According to DFT (PBEsol), the (001) surface plane of anatase iridium oxide (9.6 Å thick) has a work function of 5.03 eV. At the WC level, the (110) surface plane of CuAu-type NiPt (7.6 Å thick) shows a work function of 5.26 eV. According to PBEsol0, Co substituting for Ge in wurtzite GeC (P63mc) (1 in 24) (remark: doubtful) has a theoretical widest gap near the Fermi level of 1.483 eV. According to vdW-DF-cx, MgZnTi2O6 (R3) has a theoretical band gap of 3.18 eV. At the rev-vdW-DF2 level, a nanosheet of PbGeS3 (P2_1/c, #14) (1L) shows a cleavage energy of 0.40 J/m2. According to DFT (PBE), NbWSi4 (C2/m, #12) has a lattice constant a of 8.677 Å, a lattice constant b of 3.256 Å, a lattice constant c of 6.521 Å, a density of 7.563 g/cm³, a mean distance to the nearest neighbour of 2.653 Å and a β of the conventional cell of 112.0 °. At the DFT (PBEsol) level, Ni2CuZn3 (P4/mmm, #123) shows a bulk modulus of 157 GPa. At the DFT (r2SCAN) level, Ir4NiPd3Ge3Si5 (Pm) shows an energy of formation of -0.54 eV/atom. At the rSCAN level, BaSrZr2O6 (Imm2, #44) (remark: doubtful: it includes the strain energy of another functional's geometry) shows an energy of formation of -3.62 eV/atom. At the PET-OMat-S+D3(BJ) (machine-learned potential) level, SeS5 (C2, #5) shows a shear modulus (Hill average) of 10.43 GPa, a Young's modulus (Hill average) of 25.76 GPa and a Poisson's ratio (Hill average) of 0.234. At the DFT (r2SCAN) level, SnWO4 (I41md) shows a density of states within about 0.4 eV of the Fermi level of 0.501 states/eV per atom. According to HSEsol, a nanosheet of rucklidgeite (PbBi2Te4) (2L) has an electron affinity of 4.44 eV. At the DFT (PBEsol) level, chalcopyrite magnesium germanium phosphide (remark: doubtful) shows a mean electronic relative permittivity of 9.682 and a long-wavelength refractive index (mean over directions) of 3.111. According to PBE+rVV10L, the (100) surface plane of ZrCuSiP (P4/nmm, #129) (3.6 Å thick) has a theoretical band gap of 0.00 eV. According to DFT (PBEsol), In substituting for Cd in LiCdC12 (P6/mmm) (1 in 4) has a substitution energy of 0.57 eV. At the PBE+D3(BJ) level, Sn3Se5S (R3, #146) shows an energy of formation of -0.40 eV/atom. At the DFT (r2SCAN) level, the V_Mg^× defect in antifluorite magnesium silicide (supercell of 24 atoms) shows a mean outward shift of the defect site's first shell of neighbours of 0.049 Å and a largest shift of a host atom of 0.124 Å. At the DFT (r2SCAN) level, the Si_Al defect (next to 3 Ni) in NiCuAl4 (P3m1, #156) (sublattice concentration 1/16) shows a substitution energy of 0.34 eV. According to DFT (PBEsol), a (100) thin film of Li2AgCd (thickness ≈ 11 Å, indexed as {110} in the underlying cubic cell) has a work function of 3.77 eV. At the DFT (PBE) level, the (010) surface plane of Ta2AsP (Imm2, #44) (8.6 Å thick) shows a density of states within about 0.2 eV of the Fermi level of 0.661 states/eV per atom. According to revPBE, the (001) surface plane of strontium disilicide (P4_332, #212) (6.5 Å thick) has a theoretical band gap of 0.00 eV. In experiments on bulk SrSi2 (P4132), the band gap is 0.04 eV (infrared optical conductivity). At the PET-OMat-S (machine-learned potential) level, the (001) surface plane of Mo2Fe (Fmmm, #69) (19.3 Å thick) shows a surface energy of 2.88 J/m2. According to HSE06@PBE, the (110) surface plane of CsKS (F-43m, #216) (13.7 Å thick) has an ionization energy of 3.94 eV. According to PW91, a nanosheet of Ga2TeSe (R3m, #160) (2L) (remark: doubtful) has an electron affinity of 4.61 eV. According to DFT (PBEsol), the (111) surface of L12 LaPd3 (Pm-3m) (7.2 Å film) has a surface energy of 1.34 J/m2. According to PET-OMat-S (machine-learned potential), PdNi (Pmmn, #59) has a bulk modulus of 178 GPa. According to DFT (PBEsol), Ag2In2AsBr (Pmn2_1, #31) has a lattice constant a of 4.381 Å, a lattice constant b of 9.454 Å and a lattice constant c of 7.122 Å. According to DFT (PBE), the (11-20) surface plane of InGa2As3 (P3m1, #156) (4.2 Å thick) has a mean distance to the nearest neighbour of 2.477 Å, a distance between the film's outermost nuclei of 2.867 Å and a shortest distance between two atoms of 2.440 Å. At the DFT (PBEsol) level, Rh3Co2Ni (R32) shows a density of states within about 0.4 eV of the Fermi level of 1.307 states/eV per atom, a spin polarisation near the Fermi level of -14.29 %, a largest spin moment on one atom of 1.848 μB and an energy of mixing from RhCo and RhNi in the P-6m2 structure of -3.767 meV/atom. According to PET-OMat-S (machine-learned potential), InGa2AlP4 (Cm) has a volume of 22.2 Å³/atom. At the DFT (r2SCAN) level, silver (R-3m, #166) shows a lattice constant a of 2.888 Å, a lattice constant c of 21.59 Å, a density of 10.34 g/cm³, a mean distance to the nearest neighbour of 2.888 Å and a shortest distance between two atoms of 2.888 Å. As measured, Ag (Fm-3m) has a density of 10490 kg/m³ (>99% pure). At the PET-OMAD-S+D3(BJ) (machine-learned potential) level, the Cu_i^× defect in Sn2GeSSe5 (P1, #1) (vs. pure elements, 36 atoms/cell) shows a defect formation energy of 0.07 eV.